DFT results

| crystal | space group | system | measured | method | mean atomic volume [A^3/atom] |
|---|---|---|---|---|---|
| LiTl2 | I4/mmm | - | - | r²SCAN | 24.1 |
| Fe2 O7 Sr3 | Cmcm, orthorhombic | - | Fe2 O7 Sr3 (P4/mmm): volume = 12.60 Å³/atom (diffraction) | r²SCAN | 12.3 |
| ordered ZrBr$_{0.5}$Cl$_{2.5}$ | Amm2, orthorhombic | - | - | r2SCAN+rVV10 | 27.2 |
| Fe2 I4 O1 | C2/m, monoclinic | - | - | r2SCAN+rVV10 | 35.1 |
| Co1 K1 O2 | I-42d, tetragonal | - | Co1 K1 O2 (P4/nmm): volume = 14.36 Å³/atom (diffraction) | r2SCAN+U | 15.7 |
| Bi1 Li3 O4 | P2/c, monoclinic | - | - | GGA-PBE | 10.6 |
| Br1 Ti2 | P-3m1, trigonal | - | - | rev-vdW-DF2 | 19.8 |
| CdGaAlTe4 | Pc | - | - | r2SCAN+rVV10 | 32.1 |
| silver tetrachloropalladate(II) | Cmce, orthorhombic | - | volume = 23.43 Å³/atom (diffraction) | r²SCAN | 23.6 |
| Al2 Cu1 Ti1 | P4/mmm, tetragonal | - | - | r²SCAN | 14.4 |
| MnFe3 | P4/mmm | - | - | r²SCAN | 12.2 |
| Ga1 Gd3 N1 | Pm-3m, cubic | - | - | r²SCAN | 22.1 |
| NiAs-type platinum monobismuthide | P6$_3$/mmc, hexagonal | - | volume = 22.13 Å³/atom (diffraction) | r²SCAN | 23.0 |
| Al2 Ba1 Se4 | P4/nbm, tetragonal | - | - | GGA-PBE | 29.6 |
| AgYP2Se6 | P-31c | no spin | - | r²SCAN | 26.9 |
| Cs2 Na1 S4 Ta1 | P2$_1$/m, monoclinic | - | - | r²SCAN | 33.1 |
| Hg1 Ni3 Pb1 S2 | R-3m, rhombohedral | - | - | r²SCAN | 17.4 |
| Cl5 Ge2 Na1 | C2, monoclinic | - | - | rev-vdW-DF2 | 25.6 |
| europium(II) carbodiimide | R-3m, rhombohedral | - | - | r2SCAN+rVV10 | 16.3 |
| Al1 Cd1 K1 Sb2 | Cmme, orthorhombic | - | - | r2SCAN+rVV10 | 30.2 |
| Al1 C1 Rh3 | Pm-3m, cubic | - | - | r²SCAN | 12.8 |
| Pt3Cd | Cmmm | - | - | r²SCAN | 16.0 |
| cobalt(III) oxyhydroxide | P3m1, trigonal | NM calculation | CoO(OH) (P63/mmc): volume = 7.77 Å³/atom (diffraction) | r2SCAN+rVV10 | 7.6 |
| N2 Zr1 | I4/mcm, tetragonal | - | - | r²SCAN | 10.0 |